Calculated properties

compound; space group; system; functional; remark; maximum zone-center phonon frequency (no LO-TO splitting) [cm^-1]; measured
NbSn3S8; P-3m1; at 2 GPa; HSE06+D3(BJ); without LO-TO splitting; 365; -
RbAlPH; P6₃mc; -; HSE06 hybrid DFT; without LO-TO splitting; 1703; -
Ti₂S; P6₃/mmc; -; PET-OMAD-S (machine-learned potential); without LO-TO splitting; 369; -
La2Zn2PSbO2; P4mm; -1.5% uniaxial strain along [100]; GAM; without LO-TO splitting; 396; -
Sc₃CoPd₂; P4/mmm; -; SevenNet-0 (machine-learned potential); without LO-TO splitting; 194; -
LaPdGe₂Si; I4mm; -; DFT (PBEsol); without LO-TO splitting; 347; -
T′-La2CuO4; I4/mmm; +3% biaxial strain in the (110) plane, other dimensions held; PET-MAD-S 1.6 (machine-learned potential); without LO-TO splitting; 460; unstrained La2CuO4 (Cmce): highest zone-centre phonon 684 cm⁻¹ (10 K, infrared reflectance with Kramers-Kronig analysis)
PbCd5S6; R3; on the lattice of PbCd5Se6; HSE06 hybrid DFT; without LO-TO splitting; 253; -
Pd₄SnBi; F4̄3m; lattice fixed to that of Ag₄SnBi; r2SCAN meta-GGA; without LO-TO splitting; 190; -
KRb₃Pd₂H₄; Amm2; uniaxial strain ∥ [010]: -2.4%; r2SCAN meta-GGA; without LO-TO splitting; 1672; -
RbMgTlF₄; I4mm; biaxial ε∥ = -1.2%, (001) plane; r2SCAN+D4; without LO-TO splitting; 483; -
La2Rh2Ag; P2/m; +2.4% biaxial strain in the (001) plane, other dimensions held; PET-MAD-S 1.6 (machine-learned potential); without LO-TO splitting; 156; -
La₂PtSi₃; Imm2; -; DFT (PBEsol); without LO-TO splitting; 403; -
Ti2N; P-3m1; +2.4% shear strain between [11-20] and [1-100]; HSE06 hybrid DFT; without LO-TO splitting; 607; -
RbMg₄Sb₃; P4/mmm; under an applied pressure of 8 GPa; r2SCAN meta-GGA; without LO-TO splitting; 317; -
BaLa₂Ga₃; P4/mmm; lattice fixed to that of CaLa₂Ga₃; DFT (PBEsol); without LO-TO splitting; 142; -
Ba₂MgCdZn₂Se₆; C2/m; -; r2SCAN meta-GGA; without LO-TO splitting; 244; -
Hg₂AsI₂; P1̄; -; HSE06+D3(BJ); without LO-TO splitting; 256; -
beryllia; I4/m; biaxial ε∥ = +1.5%, (001) plane; DFT (PBEsol); without LO-TO splitting; 1009; unstrained BeO (bromellite, P63mc): highest zone-centre phonon 1097 cm⁻¹ (Raman)
RbVCl₆; F4̄3m; -; r2SCAN meta-GGA; without LO-TO splitting; 346; -
D019 MoIr₃; -; biaxial ε∥ = +2.4%, (112̄0) plane; PET-MAD-S 1.6 (machine-learned potential); without LO-TO splitting; 189; -
Fe6SnGe; P4/mmm; on the lattice of Fe6GaGe; MACE-MPA-0 (machine-learned potential); without LO-TO splitting; 276; -
RuMnTe₄; P2/m; -; r2SCAN+rVV10; without LO-TO splitting; 232; -
K₂MgSnS₄; I4̄2m; -; r2SCAN+D3(BJ)-ATM; without LO-TO splitting; 379; -
MgPd₅; Cmmm; under an applied pressure of 4.5 GPa; PET-OMat-S (machine-learned potential); without LO-TO splitting; 266; -
C₂HgN₂S₂; C2/m; -; HSE06+D3; without LO-TO splitting; 2235; highest zone-centre phonon 2112 cm⁻¹ (Raman spectroscopy)
VSiO₂; R3̄m; -; SevenNet-l3i5 (machine-learned potential); without LO-TO splitting; 1152; -
V₂CPb; P6₃/mmc; lattice fixed to that of V₂CSn; r2SCAN meta-GGA; without LO-TO splitting; 712; -
ordered In₀.₈Al₀.₂As; R3m; -; r2SCAN meta-GGA; without LO-TO splitting; 359; -
V₅Mo₂; I4/mmm; -; DFT (PBEsol); without LO-TO splitting; 295; -
ordered Ga₀.₂₅Al₀.₇₅N; R3m; under an applied pressure of 4 GPa; DFT (PBEsol); without LO-TO splitting; 834; -
SrO2; Cmcm; +2% biaxial strain in the (001) plane, other dimensions held; r2SCAN meta-GGA; without LO-TO splitting; 870; unstrained SrO2 (I4/mmm): highest zone-centre phonon 865 cm⁻¹ (powder, Raman)